Q: What does PBEsol give for β′-MgAg?
A: The lattice constant a is 3.283 Å, the density is 6.203 g/cm³, the mean distance to the nearest neighbour is 2.843 Å, the shortest distance from Mg to its first shell of neighbours is 2.843 Å and the longest distance from Mg to its first shell of neighbours is 2.843 Å.
In the lab, it shows a = 3.28 Å (diffraction) and a density of 6.013 g/cm³ (beta', single crystal, 350 K).

Q: What does PBE give for Ta3CN2 in Ima2, #46?
A: The density of states within about 0.4 eV of the Fermi level is 0.216 states/eV per atom.

Task: estimate the Stillinger-Weber (force field) result for ordered ZnS0.5Se0.5 in P-4m2, #115.
Answer: volume 21 Å³ per atom

Task: estimate the PET-OMAD-S (machine-learned potential) result for AlSb (aluminum antimonide).
Answer: volume 29 Å³ per atom
In experiments on it, the volume is 28.86 Å³/atom (diffraction).

Q: What does LDA give for MgZnO2 in R3m?
A: The theoretical smallest direct gap is 1.751 eV.
When MgZnO2 (alloy, P63mc) is measured, the band gap is 4.5 eV (film).

Task: estimate the vdW-DF-cx result for VMoN2 in P-3m1, #164.
Answer: theoretical band gap 0.0 eV

Q: What does revPBE give for K2Ag2SeTe in P4mm, #99 (+2.4% [001] uniaxial strain)?
A: The theoretical band gap is 0.6 eV.

Task: estimate the PBE result for PbTiO2S in P4/mmm, #123.
Answer: volume 16 Å³ per atom